Calculated properties

With EAM (force field), we obtain for PtPd3Fe4 (C222, no. 21) a polycrystalline shear modulus in the Voigt-Reuss-Hill approximation of 51.54 GPa, a Hill-averaged Young's modulus of 141.2 GPa, a maximum zone-centre vibrational frequency of the computational cell of 248.5 cm-1, a Poisson's ratio νH in the Hill approximation of 0.370, a polycrystalline longitudinal sound velocity of 4.621 km s⁻¹ and an isotropic aggregate VS of 2.101 km s⁻¹.
With LDA, we obtain for PtZr3 (Pm-3n, no. 223) an average volume per atom of 19 Å³/atom.
With LDA, we obtain for SnCdCu2SeTe3 (Cm, no. 8) (+3% uniaxial strain along [010], other dimensions held) a density of states within about 0.2 eV of the Fermi energy of 0.056 states/eV per atom, a strain energy per atom of 6.949 meV per atom and a uniaxial normal stress (compression negative) of 2.633 GPa.
Calculations on In2Ga3AsBi4 (R3m) with r²SCAN yield a minimum optical phonon frequency ω_min at the Γ point (imaginary modes negative) of 21.54 cm-1.
Calculations on L21 AlCo2Nb (+4.5% shear strain between [001] and [110]) with HSE06 yield a net spin moment of 0.5 μB per atom. In the lab, unstrained AlCo2Nb (Fm-3m) shows a saturation moment per atom of 0.338 μB (at 4.2 or 5 K).
With SevenNet-0 (machine-learned potential), we obtain for MgSrBa2O (P4/mmm, no. 123) a bulk modulus K of 33 GPa.
Calculations on MgGeN2 (R-3m) (-1% biaxial strain in the (10-10) plane) with HSE06+BSE yield a n_BSE(589 nm) of 2.479.
Calculations on rock-salt TiN (Fm-3m, no. 225) (+1.5% biaxial strain in the (001) plane) with optPBE-vdW yield an average volume per atom of 10 Å³/atom. As measured, unstrained TiN (Fm-3m) has a volume of 9.49 Å³/atom (diffraction).
With r2SCAN+rVV10, we obtain for 1T-HfS2 (at 2 GPa) a theoretical Eg of 1.1 eV. Experiment gives HfS2 (P-3m1) at ambient pressure a band gap of 2.0 eV (indirect).
With PBEsol, we obtain for Ni2TaSi2 (I4/mmm, no. 139) a minimum optical phonon frequency ω_min at the Γ point (imaginary modes negative) of 136.3 cm-1, an e-ph resistivity at 300 K (I ∥ ab) of 30.16 μΩ-cm, a phonon contribution to the c-axis resistivity at 300 K of 20.76 μΩ-cm, a λep of 0.350 and an electronic mean free path at T = 300 K of 5.609 nm.
Calculations on Bi2Ba3 (P-3m1, no. 164) with HSE06 yield a theoretical Eg of 0.7 eV.
With LDA, we obtain for Sr3Si5 (P-62m) a ΔHf of -0.5 eV per atom.